{"formula": "hexagonal Mg3Zr4", "sg": "P6_3/m", "case": "neutral vacancy on the Zr sublattice (V_Zr) (next to 3 Mg and 9 Zr), 28-atom cell, Zr-rich", "xc": "revTPSS", "remark": "doubtful: it includes the strain energy of another functional's geometry", "formation energy E_f [eV]": 2.71}
{"formula": "monoclinic SnTaO3", "sg": "C2", "measured": "SnTaO3 (Pm-3m): volume 11.68 Å³/atom (diffraction)", "xc": "DFT (PBEsol)", "V/N [Å³/atom]": 16.7}
{"formula": "NbNi2", "case": "(001) surface slab, about 11 Å thick (on the ordered crystal's own axes)", "xc": "AM05", "density of electronic states g(E) within roughly 0.2 eV on either side of the Fermi level [states/eV per atom]": 0.675}
{"formula": "ScHf4N4", "sg": "I4/m", "case": "(001) surface, 9.0 Å film", "xc": "r2SCAN+D3(BJ)-ATM+SOC", "density of electronic states g(E) within roughly 0.2 eV on either side of the Fermi level [states/eV per atom]": 0.405}
{"formula": "Pd4AgSn", "sg": "C2/m", "case": "(100) surface, 12.6 Å film", "xc": "HSE06 hybrid DFT", "E_vac − EF [eV]": 4.44}
{"formula": "tetragonal LiCu2AgCl4", "sg": "I-4", "xc": "SOGGA", "V/N [Å³/atom]": 20.3}
{"formula": "PtNi2Cu5", "sg": "I4/mmm", "case": "(100) surface, 9.0 Å film", "xc": "r2SCAN meta-GGA", "γ_surf [J/m²]": 2.02}
{"formula": "Mn6CoPt", "sg": "P4/mmm", "case": "neutral Pt-on-Co antisite, 32-atom cell, from the pure elements", "xc": "BEEF-vdW", "remark": "doubtful: it includes the strain energy of another functional's geometry", "formation energy E_f [eV]": -4.21}